Computed values

compound; space group; case; method; remark; result; experiment
indium arsenide (InAs); No. 129; -; DFT (LDA); doubtful; mean Fermi velocity ⟨vF⟩ 5.148 10⁵ m/s; -
ordered RuSn0.25Si0.75; No. 146; -; MACE-MPA-0 (machine-learned potential); -; "G_VRH 92.13 GPa; Young's modulus (Voigt–Reuss–Hill average) 232.7 GPa; C11 321.5 GPa; C12 118.3 GPa; C13 84.88 GPa; C33 264.9 GPa"; -
GaAl2Sb2As; Imm2; +0.5% biaxial strain in the (001) plane; CHGNet 0.3.0 (machine-learned potential); -; "strain energy 0.123 meV/atom; direction-averaged in-plane stress σip (positive for tension) 0.151 GPa"; -
ordered Ga0.8Al0.2N; No. 82; -; MACE-MPA-0 (machine-learned potential); -; lowest zone-center optical phonon frequency (negative if imaginary) 176.9 cm^-1; -
CuPt-ordered Ga0.5Al0.5As; -; at 1.5 GPa; DFT (LDA); -; mean atomic volume 21.8 Å³/atom; -
θ-Al2O3; -; -; DFT-PBE; -; shortest Al nearest-neighbor distance 1.768 Å; -
nantokite (CuCl); -; -; DFT-PBEsol; -; calculated band gap 0.98 eV; band gap 3.4 eV
ordered NbS1.5Te0.5; No. 156; -; DFT (LDA); -; density of states N(E) averaged over approximately EF ± 0.2 eV 0.945 states/eV per atom; -
ordered Cd0.5Hg0.25Zn0.25S; No. 156; biaxially strained by -1.6% in the (0001) plane; TPSS; -; average electron effective mass 0.11 m0; -
ScPb2NbO6; Pmm2; -; MACE-MPA-0 (machine-learned potential); without LO-TO splitting; ω_max(Γ) 708 cm^-1; -
V8Co2O15F5; No. 38; -; PBE+U; -; mean atomic volume 10.9 Å³/atom; -
LaPtIn intermetallic; No. 189; -; DFT-r2SCAN; -; mean atomic volume 24.0 Å³/atom; -
tantalum tungsten molybdenum nitride (TaWMoN3); No. 146; biaxially strained by +0.75% in the (0001) plane; DFT-PBE; without LO-TO splitting; ω_max(Γ) 530 cm^-1; -
ruthenium iridium oxide (RuIrO4); No. 113; biaxially strained by +1.5% in the (110) plane; DFT-PBEsol; -; "density of states N(E) averaged over approximately EF ± 0.4 eV 0.500 states/eV per atom; strain energy 9.900 meV/atom; direction-averaged in-plane stress σip (positive for tension) 10.16 GPa"; -
AlBN2; -; freestanding sheet; DFT (LDA); -; lowest zone-center optical phonon frequency (negative if imaginary) 207.1 cm^-1; -
Au3Cu5Sn8 intermetallic; No. 6; -; BLYP; -; calculated band gap 0.00 eV; -
indium scandium aluminum nitride (InScAlN3); No. 4; -; RPBE; -; hole conductivity effective mass (directional harmonic mean) 1.820 m0; -
ordered WS1.5Se0.5; No. 6; -; PBE+D3(BJ); -; formation energy from the elements -0.86 eV per atom; -
tantalum sulfide (TaS2); -; freestanding sheet, isotropic in-plane strain of -1.2%; DFT-PBE; -; lowest zone-center optical phonon frequency (negative if imaginary) 223.9 cm^-1; -
indium nitride (InN); -; -; DFT-PBE; without LO-TO splitting; ω_max(Γ) 543 cm^-1; InN (F-43m): highest zone-centre phonon 457 cm⁻¹ (film, Raman scattering)
ordered Ga0.5Al0.5Bi; No. 160; -; PBE+D3; -; mean atomic volume 33.1 Å³/atom; -
BaSrZrTiO6; Pmmm; -2.4% uniaxial strain along [010]; DFT-PBE; -; "longest Sr bond length in the first coordination shell 2.908 Å; average transverse strain 0.615 %"; -
ordered In0.25Ga0.75As0.5Sb0.5; No. 6; biaxially strained by -3% in the (001) plane; DFT-PBEsol; -; calculated band gap 0.00 eV; -
ordered Ga0.25Al0.75N; No. 115; biaxially strained by -2.4% in the (110) plane; DFT-r2SCAN; -; mean atomic volume 10.4 Å³/atom; -
TiWAl6 intermetallic; No. 12; -; LAK; doubtful: it includes the strain energy of another functional's geometry; formation energy from the elements -0.32 eV per atom; -
tantalum niobium carbide (Ta5NbC6); No. 47; -; DFT-PBEsol; -; density of states N(E) averaged over approximately EF ± 0.4 eV 0.311 states/eV per atom; -
ordered Ta0.5Nb0.5C; No. 187; -; DFT-r2SCAN; -; "crystal density 9.443 g/cc; average nearest-neighbor distance ⟨dNN⟩ 2.132 Å; a-axis length 3.693 Å; length of lattice vector c 4.436 Å; avg. NN distance at the C site (4 neighbors) 2.153 Å"; -
YAl3O6; Cm; on the lattice of ScAl3O6; DFT-PBE; -; calculated min. direct gap 4.380 eV; -
Nb4Pd3P8; P-4m2; at 3 GPa; DFT-PBE; -; "a-axis length 3.573 Å; length of lattice vector c 17.76 Å; crystal density 6.873 g/cc; average nearest-neighbor distance ⟨dNN⟩ 2.500 Å; shortest P–neighbor distance in the first coordination shell 2.374 Å; longest P bond length in the first coordination shell 2.692 Å"; -
cadmium zinc sulfide (CdZn2S3); No. 156; +2.4% biaxial strain in (0001), no Poisson relaxation; DFT (LDA); -; "strain energy 12.01 meV/atom; direction-averaged in-plane stress σip (positive for tension) 3.846 GPa"; -
tantalum oxide (Ta2O5); No. 59; -; MACE-MPA-0 (machine-learned potential); doubtful; mean atomic volume 14.2 Å³/atom; Ta2O5 (Pmmm): volume 12.73 Å³/atom (diffraction)
WMo3S8; P-6m2; -2.4% biaxial strain in the (0001) plane; rVV10; -; "strain energy 18.24 meV/atom; direction-averaged in-plane stress σip (positive for tension) -6.809 GPa"; -